{"formula": "tetragonal CaPt3P", "sg": "#99", "xc": "HSE06 hybrid DFT", "theoretical Eg [eV]": 0.00, "expt.": "CaPt3P (antiperovskite-based tetragonal, P4/nmm): band gap = 0 eV (a metal, no gap)"}
{"formula": "tetragonal FeRh2In", "sg": "#123", "xc": "PBEsol+DMFT", "theoretical Eg [eV]": 0.00}
{"formula": "rhombohedral Sr3Ca3PbS8", "sg": "#166", "xc": "HSE06 hybrid DFT", "theoretical Eg [eV]": 1.05}
{"formula": "tetragonal Zr4CdGa", "sg": "#97", "case": "under uniaxial strain of +1% in the [110] direction", "xc": "GGA-PBEsol", "theoretical Eg [eV]": 0.00}
{"formula": "tetragonal B4P2AsSb", "sg": "#115", "xc": "sX-LDA", "theoretical Eg [eV]": 1.04}
{"formula": "hexagonal La2O3", "sg": "P-3m1", "xc": "PBEsol+D3(BJ)", "theoretical Eg [eV]": 3.78, "expt.": "band gap = 5.5 eV (optical edge)"}
{"formula": "cubic Zr4Rh4Bi3Sb", "sg": "#215", "xc": "SCAN", "theoretical Eg [eV]": 1.27}
{"formula": "PdSnSeS2", "sg": "C2/m", "xc": "HSE06 hybrid DFT", "theoretical Eg [eV]": 1.81}
{"formula": "orthorhombic TaRuRhCu", "sg": "#47", "xc": "HISS", "theoretical Eg [eV]": 0.00}
{"formula": "monoclinic Ca2Hf3O8", "sg": "#12", "case": "+1.5% [100]/[010] shear strain", "xc": "r2SCAN meta-GGA", "theoretical Eg [eV]": 4.73}
{"formula": "BaCu2O3", "sg": "Cmmm", "xc": "HSE12", "theoretical Eg [eV]": 0.00}
{"formula": "Cs2NaLuI6", "sg": "Fm-3m", "xc": "PBEsol+D3", "theoretical Eg [eV]": 3.39}
{"formula": "rhombohedral InGa4PBi4", "sg": "#160", "xc": "HSE06 hybrid DFT", "theoretical Eg [eV]": 0.00}
{"formula": "orthorhombic TiTaGaAl", "sg": "#47", "xc": "TPSS", "theoretical Eg [eV]": 0.00}
{"formula": "rhombohedral NaPSe2", "sg": "#160", "xc": "HSE06 hybrid DFT", "theoretical Eg [eV]": 0.76}
{"formula": "Ca4SeTe3", "sg": "Cmmm", "xc": "MN15-L", "theoretical Eg [eV]": 1.87}
{"formula": "phi-AgIn2", "case": "P = 1 GPa", "xc": "HISS", "theoretical Eg [eV]": 0.00, "expt.": "AgIn2 (C16, I4/mcm) at ambient pressure: band gap = 0 eV (a metal, no gap)"}
{"formula": "tetragonal ordered Sr0.75Ca0.25Br2", "sg": "#139", "case": "under uniaxial strain of +1.5% in the [001] direction", "xc": "GW (G₀W₀@r2SCAN)", "theoretical Eg [eV]": 6.17}
{"formula": "MgTaN2", "sg": "R-3m", "xc": "rev-vdW-DF2", "theoretical Eg [eV]": 0.00}
{"formula": "tetragonal AuAlSnS4", "sg": "#82", "xc": "r2SCAN meta-GGA", "theoretical Eg [eV]": 1.45}
{"formula": "orthorhombic WCoNiSi3", "sg": "#25", "xc": "HISS", "theoretical Eg [eV]": 0.00}
{"formula": "tetragonal AlGa2PAs2", "sg": "#119", "case": "under uniaxial strain of +1% in the [100] direction", "xc": "TPSSh", "theoretical Eg [eV]": 1.98}
{"formula": "rhombohedral Rb3WO3F3", "sg": "#146", "case": "+4.5% [1-100]/[11-20] shear strain", "xc": "M11-L", "theoretical Eg [eV]": 4.92}
{"formula": "tetragonal V3Se2", "sg": "#139", "case": "in the V3Te2 lattice", "xc": "DFT-LDA", "theoretical Eg [eV]": 0.00}